Calculated properties

Crystal, Space group, Case, Theory, Remark, Result, experimental value
fcc Ca, Fm-3m, -, RPBE, -, elastic stiffness coefficient c44 19.10 GPa; ν (Hill average) 0.331; polycrystalline longitudinal sound velocity 4.734 km/s; vt (polycrystal) 2.381 km/s; Debye temperature from elastic constants 228.0 K, "C44 16.3 GPa (fcc, single crystal, 295 K), Poisson's ratio 0.3 (polycrystal, 298 K), longitudinal speed of sound 4.39 km/s, transverse speed of sound 2210 m/s (fcc (A1), 348 K), Debye temperature 226 K (calorimetric, fit of Debye model to heat capacity)"
InGaBAs3, P3m1, -, SevenNet-0 (machine-learned potential), -, elastic stiffness coefficient c44 17.67 GPa, -
Pd2RuNiGe2, P-6m2, -, MACE-MPA-0 (machine-learned potential), -, elastic stiffness coefficient c44 21.07 GPa, -
MgCdSn2As4, I-4, -, PET-OMat-S+D3(BJ) (machine-learned potential), -, elastic stiffness coefficient c44 29.09 GPa; ν (Hill average) 0.321; polycrystalline longitudinal sound velocity 3.958 km/s; vt (polycrystal) 2.031 km/s; Debye temperature from elastic constants 223.4 K, -
Sc5In2N7, I4/mmm, -, PET-OMat-S (machine-learned potential), -, elastic stiffness coefficient c44 130.6 GPa; ν (Hill average) 0.223; polycrystalline longitudinal sound velocity 7.962 km/s; vt (polycrystal) 4.757 km/s; Debye temperature from elastic constants 684.9 K, -
AsIn3O6, R3, -, SevenNet-0 (machine-learned potential), -, elastic stiffness coefficient c44 27.96 GPa; ν (Hill average) 0.386; polycrystalline longitudinal sound velocity 4.502 km/s; vt (polycrystal) 1.937 km/s; Debye temperature from elastic constants 274.9 K, -
HfCrN2, P-6, -, PET-OMat-S (machine-learned potential), not the ground state, elastic stiffness coefficient c44 105.1 GPa; ν (Hill average) 0.300; polycrystalline longitudinal sound velocity 6.050 km/s; vt (polycrystal) 3.233 km/s; Debye temperature from elastic constants 487.8 K, -
Ba2ZrTiO6, P4/mmm, -, SevenNet-l3i5 (machine-learned potential), -, elastic stiffness coefficient c44 90.87 GPa, -
ZrSiS, P4/nmm, -, DFT-LDA, -, elastic stiffness coefficient c44 96.65 GPa; ν (Hill average) 0.217; polycrystalline longitudinal sound velocity 7.475 km/s; vt (polycrystal) 4.492 km/s; Debye temperature from elastic constants 584.5 K, -
Sc2Se2Te, R3m, -, MACE-MPA-0+D3(BJ) (machine-learned potential), -, elastic stiffness coefficient c44 18.29 GPa, -
Tl2LiInCl6, P4/mmm, -, PET-OMat-S (machine-learned potential), -, elastic stiffness coefficient c44 4.58 GPa, -
InGaAlSb3, P3m1, -, DFT (PBEsol), doubtful, "elastic stiffness coefficient c44 22.48 GPa; ν (Hill average) 0.298; theoretical Vickers hardness (Hv, empirical model) 3.418 GPa; polycrystalline longitudinal sound velocity 3.900 km/s; vt (polycrystal) 2.091 km/s; Debye temperature from elastic constants 221.7 K", -
KSn2AsBr2, P-6m2, -, DFT (PBE), doubtful, elastic stiffness coefficient c44 16.22 GPa; ν (Hill average) 0.311; polycrystalline longitudinal sound velocity 3.174 km/s; vt (polycrystal) 1.661 km/s; Debye temperature from elastic constants 173.7 K, -
MoHfP2, P-3m1, -, MACE-MPA-0 (machine-learned potential), -, elastic stiffness coefficient c44 183.0 GPa; ν (Hill average) 0.264; polycrystalline longitudinal sound velocity 6.172 km/s; vt (polycrystal) 3.495 km/s; Debye temperature from elastic constants 462.5 K, -
L12 NiPt3, -, -, DFT (PBE), -, elastic stiffness coefficient c44 120.5 GPa; largest single-site spin moment (m_max) 0.781 μB; ν (Hill average) 0.341; polycrystalline longitudinal sound velocity 4.503 km/s; vt (polycrystal) 2.211 km/s; Debye temperature from elastic constants 302.7 K, -
ScInN2, P3m1, -, PET-OMat-S (machine-learned potential), -, elastic stiffness coefficient c44 85.29 GPa, -
In2AsSb, P-4m2, -, revPBE, doubtful, "elastic stiffness coefficient c44 27.28 GPa; ν (Hill average) 0.275; theoretical Vickers hardness (Hv, empirical model) 3.159 GPa; polycrystalline longitudinal sound velocity 3.574 km/s; vt (polycrystal) 1.990 km/s; Debye temperature from elastic constants 204.6 K", -
Co3Cu4Al, P3m1, -, SevenNet-0 (machine-learned potential), -, elastic stiffness coefficient c44 31.86 GPa, -
Zn2HgS3, P3m1, -, Stillinger-Weber (force field), -, elastic stiffness coefficient c44 22.26 GPa, -
face-centered cubic Pt, -, -, r2SCAN meta-GGA, -, elastic stiffness coefficient c44 60.18 GPa; ν (Hill average) 0.408; polycrystalline longitudinal sound velocity 4.033 km/s; vt (polycrystal) 1.587 km/s; Debye temperature from elastic constants 215.5 K, "C44 76.5 GPa (single crystal, 300 K), Poisson's ratio 0.39 (fcc, 293 K), longitudinal speed of sound 3.96 km/s (298 K), transverse speed of sound 1.67 km/s (298 K), Debye temperature 225 K"
ScGaN2, P4/mmm, cell parameters taken from ScInN2, DFT-LDA, -, elastic stiffness coefficient c44 132.4 GPa, -
Sc3AlO6, R3, -, SevenNet-0 (machine-learned potential), -, elastic stiffness coefficient c44 88.83 GPa; ν (Hill average) 0.298; polycrystalline longitudinal sound velocity 8.723 km/s; vt (polycrystal) 4.679 km/s; Debye temperature from elastic constants 697.8 K, -
CsNaNb2O6, P4/mmm, -, MACE-MPA-0 (machine-learned potential), -, elastic stiffness coefficient c44 78.96 GPa; ν (Hill average) 0.255; polycrystalline longitudinal sound velocity 7.354 km/s; vt (polycrystal) 4.218 km/s; Debye temperature from elastic constants 582.9 K, -
Al3PSb2, P3m1, cell parameters taken from Al3AsSb2, PET-OMat-S (machine-learned potential), -, elastic stiffness coefficient c44 25.82 GPa, -